SnSeTe (P63mc) / rev-vdW-DF2 / mean atomic volume 29.5 Å^3/atom
beta-NaS (P63/mmc), +0.5% biaxial strain in the (0001) plane / PET-OMat-S (machine-learned potential) / mean atomic volume 22.8 Å^3/atom; vs experiment: unstrained NaS (R-3m): volume 26.23 Å³/atom (diffraction)
ordered Hf$_{0.5}$Zr$_{0.25}$Ti$_{0.25}$O$_2$ (#111), (001) biaxial strain, ε$_∥$ = -4.5%, ε$_⊥$ = 0 / PBE / average nearest-neighbor distance 1.957 Å / minimum first-shell distance around O 1.846 Å / longest center-to-vertex distance in the O coordination polyhedron 2.107 Å
CuAu-I ordered InGaAs2 (P-4m2), +1.5% biaxial strain in the (001) plane, other dimensions held / HSE06 / theoretical direct gap E$_g$,dir 0.215 eV; vs experiment: unstrained Ga0.5In0.5As (alloy, F-43m): band gap 0.81 eV
BaSc$_2$B$_2$O$_7$ (#155) / HSE06 / theoretical direct gap E$_g$,dir 5.736 eV
ordered Ta$_{0.5}$Nb$_{0.5}$As$_{0.5}$P$_{0.5}$ (#25), -0.75% (001) biaxial strain / PBEsol / theoretical E$_g$ 0.00 eV
ordered AlP$_{0.25}$As$_{0.75}$ (#160), cell parameters taken from Ga$_4$PAs$_3$ / PBEsol / hole conductivity effective mass (directional harmonic mean) 0.269 mₑ
Pb$_3$Ti$_3$WO$_{12}$ (#146) / CHGNet 0.3.0 (machine-learned potential) / isotropic shear modulus μ (Hill approximation) 7.06 GPa / polycrystalline Young's modulus (Hill) 19.90 GPa / elastic stiffness coefficient c$_{11}$ 45.77 GPa / elastic stiffness coefficient c$_{12}$ 33.71 GPa / elastic stiffness coefficient c$_{13}$ 30.16 GPa / elastic stiffness coefficient c$_{33}$ 48.74 GPa
ordered Hg$_{0.5}$Zn$_{0.5}$Se (#156) / PET-OMat-S (machine-learned potential) / B$_0$ 47 GPa
Au$_2$O$_3$ (#43) / PBEsol / length of lattice vector a 10.47 Å / length of lattice vector b 12.81 Å / unit-cell edge length c 3.910 Å / theoretical density 11.19 g/cc / average nearest-neighbor distance 1.979 Å / minimum first-shell distance around O 1.959 Å; vs experiment: a = 10.52, b = 12.827, c = 3.838 Å (diffraction, on the paper's own axes), density 10.61 g/cm³
CuAu-ordered Ga$_{0.5}$Al$_{0.5}$As (#115) / HSE06@PBE / theoretical direct gap E$_g$,dir 1.833 eV
SnTiS$_2$Se$_2$, sheet, cell parameters taken from SnGeS$_2$Se$_2$ / r²SCAN / average nearest-neighbor distance 2.517 Å / vertical height h between the lowest and highest atoms 2.993 Å / avg. NN distance at the Ti site (6 neighbors) 2.527 Å